LaWN3 in P21/m by r²SCAN (remark: without LO-TO splitting) → top zone-centre optical mode 955 cm-1
Br1 Cl3 K1 Na2 Tl1 in Pm, -1.5% (001) biaxial strain by r²SCAN (remark: without LO-TO splitting) → top zone-centre optical mode 182 cm-1
Al1 La2 Mg1 in Fm-3m by SG4 (remark: without LO-TO splitting) → top zone-centre optical mode 208 cm-1
Mo3 S3 Se2 Te1 in Cm, -1.5% (001) biaxial strain by MACE-MPA-0+D3(BJ) (machine-learned potential) (remark: without LO-TO splitting) → top zone-centre optical mode 429 cm-1
SnGe2SiSe8 in P-4 by PET-OMat-S (machine-learned potential) (remark: without LO-TO splitting) → top zone-centre optical mode 418 cm-1
P1 Pt1 Y1 in P-6m2 by HSE (remark: without LO-TO splitting) → top zone-centre optical mode 327 cm-1
CrB-type titanium monoboride by r²SCAN (remark: without LO-TO splitting) → top zone-centre optical mode 752 cm-1
Ge2 Ni1 Pt1 Si2 in R-3m, ε = +2.4% along [0001], all other strain components zero by GGA-PBEsol (remark: without LO-TO splitting) → top zone-centre optical mode 280 cm-1
As3 Ga2 In1 in Imm2 by GGA-PBEsol (remark: without LO-TO splitting) → top zone-centre optical mode 258 cm-1
Al3 Ga1 N5 Y1 in Imm2, ε_biax = +1.5% in the (100) plane, all other strains zero by r²SCAN (remark: without LO-TO splitting) → top zone-centre optical mode 774 cm-1
As1 B4 P1 Sb2 in Pmm2, P = 3 GPa by r²SCAN (remark: without LO-TO splitting) → top zone-centre optical mode 724 cm-1
Mn4 Ru1 Ta1 in F-43m by r²SCAN (remark: without LO-TO splitting) → top zone-centre optical mode 281 cm-1
cotunnite-type PbBr2 in Pnma, at 2 GPa by GGA-PBEsol (remark: without LO-TO splitting) → top zone-centre optical mode 150 cm-1
Br1 Cl2 Cu2 Hg1 I1 in P1, ε_biax = +1.6% in the (001) plane, all other strains zero by GFN1-xTB (tight binding) (remark: without LO-TO splitting) → top zone-centre optical mode 240 cm-1
Ni1 Ru1 Ta1 Zn1 in Pmmm by MACE-MPA-0 (machine-learned potential) (remark: without LO-TO splitting) → top zone-centre optical mode 238 cm-1
Mn4ZnAl in Cmmm by GGA-PBEsol (remark: without LO-TO splitting) → top zone-centre optical mode 379 cm-1
barium monoaluminate in Ama2, ε_biax = +2% in the (001) plane, all other strains zero by r²SCAN (remark: without LO-TO splitting) → top zone-centre optical mode 910 cm-1
Cd1 Se2 Te2 Zn3 in R3m by N12 (remark: without LO-TO splitting) → top zone-centre optical mode 223 cm-1
Cr1 Na2 Se4 Ti1 in P2/m by r²SCAN (remark: without LO-TO splitting) → top zone-centre optical mode 278 cm-1
NBT in R3, lattice fixed to that of NaBiHf2O6 by HSE (remark: without LO-TO splitting) → top zone-centre optical mode 810 cm-1
Au8 Ti1 Zr1 in P4/m by PET-OMat-S (machine-learned potential) (remark: without LO-TO splitting) → top zone-centre optical mode 183 cm-1
BAl3Sb4 in R3m by MACE-MPA-0 (machine-learned potential) (remark: without LO-TO splitting) → top zone-centre optical mode 452 cm-1
Br1 Cl3 Cs1 O1 V1 in P1, -2% (100) biaxial strain by r²SCAN (remark: without LO-TO splitting) → top zone-centre optical mode 1063 cm-1
cinnabar-type mercuric telluride by GGA-PBEsol (remark: without LO-TO splitting) → top zone-centre optical mode 165 cm-1 [experiment: HgTe (zinc blende, F-43m): highest zone-centre phonon = 116 cm⁻¹ (film, 1.5 K, resonant Raman scattering)]
Cd3 Mg1 S2 Te2 in Pm, lattice fixed to that of MgZn3S2Te2 by PET-OMAD-S (machine-learned potential) (remark: without LO-TO splitting) → top zone-centre optical mode 419 cm-1
In4 Ni1 in Pm-3m by SOGGA (remark: without LO-TO splitting) → top zone-centre optical mode 293 cm-1
LaAgSeS in P3m1 by HSEsol (remark: without LO-TO splitting) → top zone-centre optical mode 306 cm-1
Br2 Cl1 Lu1 in P1, lattice fixed to that of InBr2Cl by rVV10 (remark: without LO-TO splitting) → top zone-centre optical mode 244 cm-1
Cu2 Fe1 Pd1 in P4mm, uniaxial strain ε = +1% along [100] by GGA-PBEsol (remark: without LO-TO splitting) → top zone-centre optical mode 266 cm-1
Mg1 Ru4 Zr1 in F-43m, lattice fixed to that of MgZrFe4 by MACE-MPA-0 (machine-learned potential) (remark: without LO-TO splitting) → top zone-centre optical mode 428 cm-1
PtRh2Cd in Cmmm, on the lattice of PtRh2Zn by GGA-PBEsol (remark: without LO-TO splitting) → top zone-centre optical mode 287 cm-1
Al1 Cu2 Pt1 in Pmm2 by GGA-PBEsol (remark: without LO-TO splitting) → top zone-centre optical mode 311 cm-1